DFT results

Calculations on Ge5SSe3Te (R3m) (at 2 GPa) with DFT (PBEsol) yield a lattice parameter along the a axis of 3.910 angstrom, a c of 48.46 angstrom, a mass density of 5.900 g/cm3, a mean nearest-neighbour (NN) spacing of 2.676 angstrom, a shortest S–neighbor distance in the first coordination shell of 2.585 angstrom and a maximum distance from S to its first-shell neighbors of 2.808 angstrom.

Calculations on Mg2CuAs2O8 (P-1) with DFT (PBEsol) yield a lattice parameter along the a axis of 5.084 angstrom, a lattice parameter b of 5.342 angstrom, a c of 6.656 angstrom, a mass density of 4.135 g/cm3 and a mean nearest-neighbour (NN) spacing of 1.766 angstrom.

With r2SCAN meta-GGA, we obtain for Sb2S2Se (Immm) a lattice parameter along the a axis of 3.983 angstrom, a lattice parameter b of 5.451 angstrom, a c of 12.49 angstrom, a mass density of 4.736 g/cm3 and a mean nearest-neighbour (NN) spacing of 2.756 angstrom.

Calculations on Mn$_3$Fe$_4$Co (P2/m) (at 10 GPa) with DFT (PBEsol) yield a lattice parameter along the a axis of 2.363 angstrom, a lattice parameter b of 3.907 angstrom, a c of 8.972 angstrom, a mass density of 8.996 g/cm3, a mean nearest-neighbour (NN) spacing of 2.353 angstrom and a shortest Co–neighbor distance in the first coordination shell of 2.363 angstrom.

With r²SCAN+D3(BJ), we obtain for C4HN5 (P21/c) a lattice parameter along the a axis of 5.981 angstrom, a lattice parameter b of 10.93 angstrom, a c of 7.514 angstrom, a mass density of 1.615 g/cm3, a mean nearest-neighbour (NN) spacing of 1.196 angstrom and a β (conventional cell) of 94.08 degrees. Experiment gives C4HN5 (P21/c) a = 6.016, b = 11.217, c = 7.562 Å (single crystal, 200 K, single-crystal X-ray diffraction, on the paper's own axes).

With r2SCAN meta-GGA, we obtain for WRuIr$_2$O$_8$ (Cmm2) (+3% uniaxial strain along [100]) a lattice parameter along the a axis of 6.649 angstrom, a lattice parameter b of 6.600 angstrom, a c of 6.080 angstrom, a mass density of 9.925 g/cm3, a mean nearest-neighbour (NN) spacing of 1.961 angstrom and a shortest Ru–neighbor distance in the first coordination shell of 1.954 angstrom.

Calculations on BaAl$_2$ZrO$_6$ (P2$_1$/c) (at 5 GPa) with r2SCAN meta-GGA yield a lattice parameter along the a axis of 5.433 angstrom, a lattice parameter b of 5.141 angstrom, a c of 10.46 angstrom, a mass density of 4.772 g/cm3, a mean nearest-neighbour (NN) spacing of 1.855 angstrom and a shortest Zr–neighbor distance in the first coordination shell of 1.996 angstrom.

With HSE06 hybrid DFT, we obtain for RbCaSbBr$_6$ (P312) a lattice parameter along the a axis of 7.429 angstrom, a c of 7.603 angstrom, a mass density of 3.321 g/cm3 and a mean nearest-neighbour (NN) spacing of 2.899 angstrom.

With HSE06 hybrid DFT, we obtain for SrMg$_2$Sb$_2$O$_8$ (R$\bar{3}$) (+1.5% biaxial strain in the (0001) plane) a lattice parameter along the a axis of 5.254 angstrom, a c of 22.42 angstrom, a mass density of 4.719 g/cm3, a mean nearest-neighbour (NN) spacing of 1.998 angstrom, a shortest O–neighbor distance in the first coordination shell of 1.849 angstrom and a maximum distance from O to its first-shell neighbors of 2.095 angstrom.

Calculations on Fe$_2$Mn (C2/m) (+1.5% uniaxial strain along [010]) with DFT (PBEsol) yield a lattice parameter along the a axis of 7.663 angstrom, a lattice parameter b of 3.496 angstrom, a c of 2.437 angstrom, a mass density of 8.864 g/cm3, a mean nearest-neighbour (NN) spacing of 2.418 angstrom and a shortest Mn–neighbor distance in the first coordination shell of 2.428 angstrom.

With HSE06 hybrid DFT, we obtain for LaInS$_2$ (R$\bar{3}$m) (-1.5% biaxial strain in the (0001) plane) a lattice parameter along the a axis of 4.182 angstrom, a c of 22.61 angstrom, a mass density of 4.624 g/cm3, a mean nearest-neighbour (NN) spacing of 2.977 angstrom, a shortest S–neighbor distance in the first coordination shell of 2.882 angstrom and a maximum distance from S to its first-shell neighbors of 3.263 angstrom.

With HSE06 hybrid DFT, we obtain for cation-ordered rock salt Li$_3$NbO$_4$ a lattice parameter along the a axis of 8.385 angstrom, a mass density of 4.005 g/cm3 and a mean nearest-neighbour (NN) spacing of 1.969 angstrom. In experiments on it, a = 8.43 Å (body-centred cubic).

Calculations on HfZrVTe$_6$ (Cm) (spins ferromagnetic) with r²SCAN+D3(BJ) yield a lattice parameter along the a axis of 14.88 angstrom, a lattice parameter b of 3.923 angstrom, a c of 9.447 angstrom, a mass density of 6.885 g/cm3, a mean nearest-neighbour (NN) spacing of 2.808 angstrom and a β (conventional cell) of 108.2 degrees.

With r2SCAN meta-GGA, we obtain for Si$_8$Ge$_3$C$_3$Sn$_2$ (Pm) a lattice parameter along the a axis of 6.453 angstrom, a lattice parameter b of 3.659 angstrom, a c of 12.31 angstrom, a mass density of 4.148 g/cm3, a mean nearest-neighbour (NN) spacing of 2.144 angstrom and a β (conventional cell) of 99.56 degrees.

Calculations on IrAlO$_4$ (I4$_1$md) (at 2.5 GPa) with r2SCAN meta-GGA yield a lattice parameter along the a axis of 6.249 angstrom, a c of 5.964 angstrom, a mass density of 8.077 g/cm3, a mean nearest-neighbour (NN) spacing of 1.884 angstrom, a shortest Ir–neighbor distance in the first coordination shell of 1.914 angstrom and a maximum distance from Ir to its first-shell neighbors of 1.974 angstrom.

Calculations on Na$_3$Cu$_3$P$_2$Se$_2$S$_6$ (P1) with DFT (PBEsol) yield a lattice parameter along the a axis of 6.180 angstrom, a lattice parameter b of 6.241 angstrom, a c of 8.555 angstrom, a mass density of 3.386 g/cm3 and a mean nearest-neighbour (NN) spacing of 2.249 angstrom.

Calculations on C$_4$H$_6$O$_2$ (Fdd2) with HSE06+D3 yield a lattice parameter along the a axis of 7.599 angstrom, a lattice parameter b of 27.06 angstrom, a c of 4.237 angstrom, a mass density of 1.312 g/cm3, a mean nearest-neighbour (NN) spacing of 1.078 angstrom and a shortest H–neighbor distance in the first coordination shell of 0.992 angstrom.

With HSE06 hybrid DFT, we obtain for AlGa$_4$NP$_4$ (P1) (-2.4% biaxial strain in the (001) plane) a lattice parameter along the a axis of 5.131 angstrom, a lattice parameter b of 6.265 angstrom, a c of 6.498 angstrom, a mass density of 4.205 g/cm3, a mean nearest-neighbour (NN) spacing of 2.132 angstrom and a shortest P–neighbor distance in the first coordination shell of 2.308 angstrom.

Calculations on V$_2$FeCu$_5$ (P$\bar{4}$m2) with DFT (PBEsol) yield a lattice parameter along the a axis of 3.991 angstrom, a c of 5.867 angstrom, a mass density of 8.447 g/cm3 and a mean nearest-neighbour (NN) spacing of 2.453 angstrom.

Calculations on CoAg$_6$Al (P4/mmm) (+1.5% biaxial strain in the (001) plane) with DFT (PBEsol) yield a lattice parameter along the a axis of 4.044 angstrom, a c of 7.719 angstrom, a mass density of 9.642 g/cm3, a mean nearest-neighbour (NN) spacing of 2.783 angstrom, a shortest Al–neighbor distance in the first coordination shell of 2.820 angstrom and a maximum distance from Al to its first-shell neighbors of 2.860 angstrom.

With DFT (PBEsol), we obtain for GdNiO2 (P4/mmm) (at 12 GPa) a lattice parameter along the a axis of 3.760 angstrom, a c of 3.063 angstrom, a mass density of 9.511 g/cm3, a mean nearest-neighbour (NN) spacing of 2.016 angstrom, a shortest Ni–neighbor distance in the first coordination shell of 1.880 angstrom and a maximum distance from Ni to its first-shell neighbors of 1.880 angstrom.

Calculations on PbCdSnTe$_3$ (P3m1) with r2SCAN meta-GGA yield a lattice parameter along the a axis of 4.485 angstrom, a c of 10.92 angstrom, a mass density of 7.165 g/cm3 and a mean nearest-neighbour (NN) spacing of 3.131 angstrom.

With r2SCAN meta-GGA, we obtain for MoSi$_2$ (Pnma) a lattice parameter along the a axis of 6.052 angstrom, a lattice parameter b of 3.335 angstrom, a c of 8.380 angstrom, a mass density of 5.973 g/cm3 and a mean nearest-neighbour (NN) spacing of 2.497 angstrom. Experimentally, MoSi2 (I4/mmm) has a density of 6310 kg/m³ (294 K).

With r2SCAN meta-GGA, we obtain for Ba3NiN2O (P4/mmm) a lattice parameter along the a axis of 4.047 angstrom, a c of 9.154 angstrom, a mass density of 5.701 g/cm3 and a mean nearest-neighbour (NN) spacing of 2.307 angstrom.

With r2SCAN meta-GGA, we obtain for Nb$_3$B$_2$ (P4/mbm) (+1% uniaxial strain along [110]) a lattice parameter along the a axis of 6.229 angstrom, a c of 3.284 angstrom, a mass density of 7.829 g/cm3, a mean nearest-neighbour (NN) spacing of 2.232 angstrom, a shortest Nb–neighbor distance in the first coordination shell of 2.451 angstrom and a maximum distance from Nb to its first-shell neighbors of 2.828 angstrom. Experimentally, unstrained Nb3B2 (U3Si2 type, P4/mbm) has a = 6.185, c = 3.281 Å. Experimentally, unstrained Nb3B2 (tetragonal, P4/mbm) has a density of 7.95 g/cm³ (theoretical density).

Calculations on Mo2Re2S3Te5 (P3m1) with r²SCAN+rVV10 yield a lattice parameter along the a axis of 3.426 angstrom, a c of 26.65 angstrom, a mass density of 7.960 g/cm3, a mean nearest-neighbour (NN) spacing of 2.584 angstrom, a shortest Te–neighbor distance in the first coordination shell of 2.680 angstrom and a maximum distance from Te to its first-shell neighbors of 2.717 angstrom.

Calculations on BeCu$_2$GeSe$_4$ (I$\bar{4}$2m) with r2SCAN meta-GGA yield a lattice parameter along the a axis of 5.383 angstrom, a c of 11.22 angstrom, a mass density of 5.359 g/cm3 and a mean nearest-neighbour (NN) spacing of 2.320 angstrom.

Calculations on Cd$_2$Sn$_2$SiO$_8$ (C2/m) (at 5 GPa) with r2SCAN meta-GGA yield a lattice parameter along the a axis of 12.59 angstrom, a lattice parameter b of 3.089 angstrom, a c of 9.924 angstrom, a mass density of 6.417 g/cm3, a mean nearest-neighbour (NN) spacing of 1.935 angstrom and a shortest Sn–neighbor distance in the first coordination shell of 1.956 angstrom.

With r2SCAN meta-GGA, we obtain for NbPd$_6$Cu (Amm2) (+2% biaxial strain in the (010) plane) a lattice parameter along the a axis of 7.895 angstrom, a lattice parameter b of 5.438 angstrom, a c of 16.89 angstrom, a mass density of 10.92 g/cm3, a mean nearest-neighbour (NN) spacing of 2.715 angstrom and a shortest Pd–neighbor distance in the first coordination shell of 2.696 angstrom.

With r2SCAN meta-GGA, we obtain for NbGeC$_2$ (P3m1) (-1% biaxial strain in the (0001) plane) a lattice parameter along the a axis of 3.270 angstrom, a c of 22.40 angstrom, a mass density of 6.070 g/cm3, a mean nearest-neighbour (NN) spacing of 2.016 angstrom, a shortest C–neighbor distance in the first coordination shell of 1.990 angstrom and a maximum distance from C to its first-shell neighbors of 2.174 angstrom.

Calculations on Nb$_3$Se$_4$ (P6$_3$/m) with r2SCAN meta-GGA yield a lattice parameter along the a axis of 10.12 angstrom, a c of 3.477 angstrom, a mass density of 6.404 g/cm3 and a mean nearest-neighbour (NN) spacing of 2.608 angstrom. As measured, it has a = 10.007, c = 3.467 Å (diffraction).

Calculations on Ge3Si2C (P3m1) (at 4 GPa) with r2SCAN meta-GGA yield a lattice parameter along the a axis of 3.640 angstrom, a c of 18.30 angstrom, a mass density of 4.524 g/cm3, a mean nearest-neighbour (NN) spacing of 2.165 angstrom, a shortest Si–neighbor distance in the first coordination shell of 1.906 angstrom and a maximum distance from Si to its first-shell neighbors of 2.383 angstrom.